Simulation summary

HSE06 predicts that the bismuth scandium oxide BiScO3 (space group No. 12) has an electronic dielectric constant of 4.87, a real part of the refractive index of 2.21, a linear birefringence of 0.060, a reflectivity below the band gap of 0.142 and a high-frequency polarizability α∞ of 9.62 Å³ per formula unit.
r2SCAN + SOC gives the copper indium titanium sulfide CuInTiS4 (space group No. 74) (remark: The undoped crystal's own electrons and holes change the coefficient by 10 μV/K or more up to 10¹⁹ per cm³ at 300 K, up to 10²⁰ at 600 K and up to 10²¹ at 900 K, and the second set's often at heavier doping and lower temperature too. Those values hang on the gap, and on giving electrons and holes the same relaxation time. r2SCAN can close a real gap. HSE06 gives these bands a gap of 0.58 eV) a ratio of electrical conductivity to relaxation time at room temperature without doping of 1.0 ×10¹⁸ per Ω m s, a ratio of electrical conductivity to relaxation time at 600 K without doping of 3.0 ×10¹⁸ per Ω m s and a ratio of electrical conductivity to relaxation time at 900 K without doping of 6.3 ×10¹⁸ per Ω m s.
r2SCAN+U predicts that YCrO3 (space group Pnma) has an Y-projected mean phonon frequency of 185 cm^-1, a Cr-projected mean phonon frequency of 328 cm^-1 and an O-projected mean phonon frequency of 446 cm^-1.
r2SCAN+rVV10 predicts that Ba2CaGa2P4 (space group C2/m) (at 600 K) has a third-order anharmonic force in classically sampled thermal configurations as a percent of the harmonic force of 28, a four-phonon scattering as a percentage of all scattering of heat-carrying phonons of 11 and a percentage of lattice thermal conductivity from wave-like tunnelling of 11.
r²SCAN gives CdI2-type PdTe2 a λe-ph of 0.56, a share of the total EPC constant due to the three lowest-frequency phonon branches of 55 %, a superconducting transition temperature of 1.2 K, an anisotropic Tc of 1.5 K, a Tc (McMillan) of 1.4 K and a Tc (Allen-Dynes) of 1.4 K. When it is measured, the electron–phonon coupling constant is 0.572 (by McMillan's formula, McMillan equation) and the superconducting temperature is 1.69 K (C6).
r2SCAN + SOC gives electrons in HfZr2N4 (space group Cmcm) (remark: The undoped crystal's own electrons and holes change the coefficient by 10 μV/K or more up to 10¹⁸ per cm³ at 300 K, up to 10¹⁹ at 600 K and up to 10²⁰ at 900 K, and the second set's often at heavier doping and lower temperature too. Those values hang on the gap, and on giving electrons and holes the same relaxation time. r2SCAN usually makes a gap too narrow. HSE06 gives these bands a gap of 0.71 eV) a maximum S²σ/τ at room temperature of 5.0 ×10¹⁰ W/(m K² s), a maximum S²σ/τ at 600 K of 13 ×10¹⁰ W/(m K² s) and a maximum S²σ/τ at 900 K of 22 ×10¹⁰ W/(m K² s).
r²SCAN predicts that HfZr3O8 (space group P-1) has a hull distance of 0.0 meV/atom, a cohesive energy of 7.60 eV atom⁻¹, a density of 6.84 g/cm^3 and a formation energy with SOC of -3.756 eV atom⁻¹.
r2SCAN+U and HSE06 predicts that MnGe2F6 (space group P21/c) has a static dielectric constant ε0 of 6.1.